Computed values

Task: estimate the DFT (r2SCAN) result for ZrCrP in P-62m.
Answer: largest local moment 2.38 Bohr magnetons, saturation magnetization 0.57 T, Fermi-level spin polarization magnitude 36 % and energy change from FM to the most stable non-FM ordering 51 meV per magnetic atom

Q: What does r2SCAN+U give for FeSbO4 in P2/c?
A: The largest local moment is 4.02 Bohr magnetons, the saturation magnetization is 0.00 T and the energy change from FM to the most stable non-FM ordering is -22.6 meV per magnetic atom.

Q: What does DFT (r2SCAN) give for Li5CoO4 in Pmmn?
A: The largest local moment is 2.72 Bohr magnetons, the saturation magnetization is 0.00 T and the energy change from FM to the most stable non-FM ordering is -3 meV per magnetic atom.

Measurements on FeO (Fm-3m) find an ordered moment of 4.03 μB (for Fe, for the composition Fe₀.₉₉O, at 8 K, by neutron diffraction, on a powder).
Q: What does r2SCAN+U give for iron(II) oxide in I4/mmm?
A: The largest local moment is 3.37 Bohr magnetons, the saturation magnetization is 0.00 T and the energy change from FM to the most stable non-FM ordering is -59 meV per magnetic atom.

Task: estimate the r2SCAN+U result for Cs3NiO2(O2)2 in P-1 (remark: the magnetic order is undecided).
Answer: largest local moment 0.81 Bohr magnetons, saturation magnetization 0.00 T and energy change from FM to the most stable non-FM ordering 0.0 meV per magnetic atom

Q: What does DFT (r2SCAN) give for Mn6OsIr6 in I4/mmm?
A: The largest local moment is 3.60 Bohr magnetons, the saturation magnetization is 0.00 T, the Fermi-level spin polarization magnitude is 0.0 % and the energy change from FM to the most stable non-FM ordering is -375 meV per magnetic atom.

Task: estimate the DFT (r2SCAN) result for Mn2Sc7S10 in C2/m.
Answer: largest local moment 4.19 Bohr magnetons, saturation magnetization 0.00 T, Fermi-level spin polarization magnitude 0.0 % and energy change from FM to the most stable non-FM ordering -4 meV per magnetic atom

Q: What does DFT (r2SCAN) give for GdZn2 in Imma?
A: The largest local moment is 7.24 Bohr magnetons, the saturation magnetization is 1.50 T, the Fermi-level spin polarization magnitude is 12 % and the energy change from FM to the most stable non-FM ordering is 18 meV per magnetic atom.

Task: estimate the r2SCAN+U+rVV10 result for Tl2MnBr5 in P3.
Answer: largest local moment 4.52 Bohr magnetons, saturation magnetization 0.00 T and energy change from FM to the most stable non-FM ordering -29 meV per magnetic atom

When RbFeS2 (C2/c) is measured, the ordered moment is 1.8 μB (powder, for Fe, neutron diffraction).
Q: What does DFT (r2SCAN) give for RbFeS2 in Immm?
A: The largest local moment is 3.24 Bohr magnetons, the saturation magnetization is 0.00 T and the energy change from FM to the most stable non-FM ordering is -572 meV per magnetic atom.

Experiment gives BaFeO3 (cubic perovskite, Pm-3m) a saturation moment per atom of 0.7 μB (powder, in a saturating field, magnetisation).
Task: estimate the r2SCAN+U result for BaFeO3 in P63/mmc.
Answer: largest local moment 3.46 Bohr magnetons, saturation magnetization 0.00 T, Fermi-level spin polarization magnitude 0.0 % and energy change from FM to the most stable non-FM ordering -11 meV per magnetic atom

Task: estimate the r2SCAN+U result for Mn7Al2O10 in P1.
Answer: largest local moment 3.97 Bohr magnetons, saturation magnetization 0.00 T and energy change from FM to the most stable non-FM ordering -140 meV per magnetic atom

Task: estimate the r2SCAN+U result for LiNi2CrO4 in P-1.
Answer: largest local moment 2.53 Bohr magnetons

Task: estimate the r2SCAN+U+rVV10 result for KVBr3 in P63/mmc.
Answer: largest local moment 2.53 Bohr magnetons, saturation magnetization 0.00 T and energy change from FM to the most stable non-FM ordering -97 meV per magnetic atom

Q: What does r2SCAN+U give for CoFe5O8 in P2221?
A: The largest local moment is 3.96 Bohr magnetons, the saturation magnetization is 0.55 T and the energy change from FM to the most stable non-FM ordering is -200 meV per magnetic atom.

Measurements on Co (hcp, P63/mmc) find a saturation magnetisation of 1.82 T (0 K). Measurements on Co (phase not stated) find an ordered moment of 1.71 μB (for Co, net of 3d and 4s parts, neutron diffraction).
Task: estimate the DFT (PBE) result for Co in P63/mmc.
Answer: largest local moment 1.72 Bohr magnetons, saturation magnetization 1.74 T, Fermi-level spin polarization magnitude 70 % and energy change from FM to the most stable non-FM ordering 45 meV per magnetic atom

Q: What does r2SCAN+U give for NaMn4O5 in Cm?
A: The largest local moment is 4.18 Bohr magnetons, the saturation magnetization is 0.00 T and the energy change from FM to the most stable non-FM ordering is -24.9 meV per magnetic atom.

Q: What does hybrid DFT (HSE06) give for CrMoO4 in Cmmm?
A: The largest local moment is 2.42 Bohr magnetons, the saturation magnetization is 0.00 T and the energy change from FM to the most stable non-FM ordering is -34 meV per magnetic atom.

Task: estimate the DFT (r2SCAN) result for LiCaCo2B2 in Cmmm.
Answer: largest local moment 0.77 Bohr magnetons, saturation magnetization 0.23 T, Fermi-level spin polarization magnitude 24 % and energy change from FM to the most stable non-FM ordering 13 meV per magnetic atom

Task: estimate the r2SCAN+U result for Cs2V2HBr5 in Amm2.
Answer: largest local moment 2.56 Bohr magnetons and saturation magnetization 0.00 T

Q: What does DFT (r2SCAN) give for UHfTa2C4 in P63/mmc?
A: The largest local moment is 1.43 Bohr magnetons, the saturation magnetization is 0.00 T, the Fermi-level spin polarization magnitude is 0.0 % and the energy change from FM to the most stable non-FM ordering is -13 meV per magnetic atom.

Experiment gives FeAs (Pnma) an ordered moment of 0.51 μB (MnP type, for Fe, double-helix order).
Task: estimate the DFT (PBE) result for MnP-type iron arsenide.
Answer: largest local moment 1.12 Bohr magnetons, saturation magnetization 0.00 T, Fermi-level spin polarization magnitude 0.0 % and energy change from FM to the most stable non-FM ordering -40 meV per magnetic atom

Q: What does r2SCAN+rVV10 give for Cr2SeSI2 in Imm2?
A: The largest local moment is 2.88 Bohr magnetons, the saturation magnetization is 0.44 T and the energy change from FM to the most stable non-FM ordering is 4 meV per magnetic atom.

Task: estimate the r2SCAN+U result for Rb2FeI4 in P-1.
Answer: largest local moment 3.59 Bohr magnetons, saturation magnetization 0.00 T and energy change from FM to the most stable non-FM ordering -1 meV per magnetic atom

Task: estimate the r2SCAN+U+rVV10 result for Tl2CrBr4 in P4/mmm.
Answer: largest local moment 3.51 Bohr magnetons, saturation magnetization 0.00 T and energy change from FM to the most stable non-FM ordering -19 meV per magnetic atom

Q: What does r2SCAN+U give for TlCoIO6 in P312 (remark: the magnetic order is undecided)?
A: The largest local moment is 2.60 Bohr magnetons, the saturation magnetization is 0.00 T, the Fermi-level spin polarization magnitude is 0.0 % and the energy change from FM to the most stable non-FM ordering is -2 meV per magnetic atom.

Q: What does DFT (r2SCAN) give for Ca2Cr2Si2C in I4/mmm?
A: The largest local moment is 1.92 Bohr magnetons, the saturation magnetization is 0.39 T, the Fermi-level spin polarization magnitude is 57 % and the energy change from FM to the most stable non-FM ordering is 6 meV per magnetic atom.

Task: estimate the r2SCAN+U result for Rb2FeBr4 in P-1 (remark: the magnetic order is undecided).
Answer: largest local moment 3.54 Bohr magnetons, saturation magnetization 0.00 T and energy change from FM to the most stable non-FM ordering 0.0 meV per magnetic atom

Q: What does DFT (r2SCAN) give for Ce3Ti2N6 in I4/mmm?
A: The largest local moment is 0.80 Bohr magnetons, the saturation magnetization is 0.00 T and the energy change from FM to the most stable non-FM ordering is -8 meV per magnetic atom.

Q: What does DFT (r2SCAN) give for FeIrO3 in R3c?
A: The largest local moment is 3.69 Bohr magnetons, the saturation magnetization is 0.00 T and the energy change from FM to the most stable non-FM ordering is -121 meV per magnetic atom.

Task: estimate the r2SCAN+rVV10 result for NaAg2EuTe4 in I4mm (remark: the magnetic order is undecided).
Answer: largest local moment 6.82 Bohr magnetons, saturation magnetization 0.37 T, Fermi-level spin polarization magnitude 83 % and energy change from FM to the most stable non-FM ordering 1 meV per magnetic atom

Task: estimate the r2SCAN+rVV10 result for cesium chromium tribromide in C2/c.
Answer: largest local moment 3.51 Bohr magnetons, saturation magnetization 0.00 T and energy change from FM to the most stable non-FM ordering -36 meV per magnetic atom